Calculated properties

When Al3Ta3N8 (space group Pm) (-1.5% biaxial strain in the (001) plane) is calculated with HSE06@PBE, the calculated smallest valence-to-conduction band gap at the same k-point is 3.707 eV.

We ran PW91 on cesium manganese trichloride (CsMnCl3) (space group R3m) and found that its maximum site-projected spin moment is 4.275 Bohr magnetons.

We ran GGA-PBE on ScMn2 Laves phase (remark: doubtful: it includes the strain energy of another functional's geometry) and found that its E_f is -0.1 eV/atom.

When a 2D sheet of ZrSnS2Se2 (-1% uniaxial strain along a shortest lattice vector) is calculated with optB88-vdW, the uniaxial stress (tension positive) is -0.731 N/m.

We ran HSE06@PBE on NaLiTa2O6 (space group R3) (-3% biaxial strain in the (10-10) plane, other dimensions held) and found that its calculated Eg is 5.3 eV.

We ran HSE on a 2D sheet of GdLuBr6 and found that its calculated Eg is 5.4 eV.

We ran r²SCAN on a 2D sheet of TaTeSe and found that its work function is 5.2 eV.

When smithsonite (zinc carbonate) is calculated with GGA-PBE, the static dielectric constant κ is 11. In the lab, it shows a static permittivity of 9.58 (powder, coaxial line at 900 MHz).